Computed values

PBEsol run on InSb-IV (Cmcm), substitutional hafnium impurity at the indium site (HfIn) (site 1 of 2), 1 out of 12 finished: lattice parameter a = 6.002 Å, unit-cell edge length b = 6.135 Å, lattice parameter c = 17.43 Å, mean dopant–neighbour distance over the 8 closest atoms = 3.104 Å, relative change in volume per atom = -1.843 %
r2SCAN+rVV10 run on PtSnMoS6 (C2) finished: lattice parameter a = 6.257 Å, unit-cell edge length b = 10.84 Å, lattice parameter c = 5.563 Å, theoretical density = 5.303 g/cm³, mean distance to the closest neighbouring atom = 2.422 Å, average distance d_avg from Mo to the 6 nearest atoms = 2.417 Å
HSE06 run on CsTlCu2Cl4 (I222) finished: lattice parameter a = 7.568 Å, unit-cell edge length b = 7.998 Å, lattice parameter c = 8.740 Å, theoretical density = 3.805 g/cm³, mean distance to the closest neighbouring atom = 2.443 Å, minimum interatomic distance = 2.121 Å
r²SCAN run on ordered Sr0.5Ca0.5AgAs (P-3m1) finished: lattice parameter a = 4.500 Å, lattice parameter c = 8.062 Å, theoretical density = 5.794 g/cm³, mean distance to the closest neighbouring atom = 2.820 Å, minimum interatomic distance = 2.599 Å
r²SCAN run on YCo4Ga8 (I4/mmm) finished: lattice parameter a = 8.415 Å, lattice parameter c = 5.130 Å
rVV10 run on Nb2MoSe2Te4 (P3m1), substitutional phosphorus impurity at the selenium site (PSe) (site 2 of 2), x_P = 12.5% finished: lattice parameter a = 3.596 Å, lattice parameter c = 20.96 Å, mean dopant–neighbour distance over the 3 closest atoms = 2.479 Å, relative change in volume per atom = -1.397 %
r²SCAN run on IrRh2Ni5 (I4/mmm) finished: lattice parameter a = 5.177 Å, lattice parameter c = 7.222 Å, theoretical density = 11.87 g/cm³, mean distance to the closest neighbouring atom = 2.571 Å, average distance d_avg from Ni to the 12 nearest atoms = 2.577 Å
HSE06 run on Al2S2Se (I41md) finished: lattice parameter a = 6.867 Å, lattice parameter c = 10.46 Å
r²SCAN run on chi-WCo3 finished: lattice parameter a = 5.053 Å, lattice parameter c = 4.111 Å; vs observed: a = 5.12, c = 4.116 Å (quoted from experiment)
r²SCAN run on Y4PtAu3 (Pmm2) finished: lattice parameter a = 3.763 Å, unit-cell edge length b = 4.617 Å, lattice parameter c = 10.77 Å
PBEsol run on MnFeAl4 (P4/mmm) finished: lattice parameter a = 2.991 Å, lattice parameter c = 8.537 Å
PBEsol run on ZrNb2C2, (100) film, about 10 Å thick (on the ordered crystal's own axes) finished: lattice parameter a = 4.348 Å, unit-cell edge length b = 9.872 Å, mean distance to the closest neighbouring atom = 2.142 Å, height difference Δz between the highest and lowest atoms = 7.906 Å
r²SCAN run on ordered In0.25Ga0.75P0.375As0.625 (P1) finished: lattice parameter a = 4.023 Å, unit-cell edge length b = 9.017 Å, lattice parameter c = 10.66 Å
r2SCAN+rVV10 run on CaTlTeI (R3m) finished: lattice parameter a = 4.510 Å, lattice parameter c = 25.33 Å, theoretical density = 5.572 g/cm³, mean distance to the closest neighbouring atom = 3.178 Å, mean interlayer d-spacing = 8.442 Å
r²SCAN run on SrPt4Ge12 (Im-3), substitutional gold impurity at the platinum site (AuPt), x_Au = 25% finished: lattice parameter a = 8.717 Å, mean dopant–neighbour distance over the 6 closest atoms = 2.595 Å, relative change in volume per atom = 1.186 %
r²SCAN run on In3Ga5P2As6 (P1), Mg substituting for In (site 3 of 3), 1 in 6 finished: lattice parameter a = 4.026 Å, unit-cell edge length b = 9.190 Å, lattice parameter c = 10.83 Å, mean dopant–neighbour distance over the 4 closest atoms = 2.542 Å, relative change in volume per atom = -0.651 %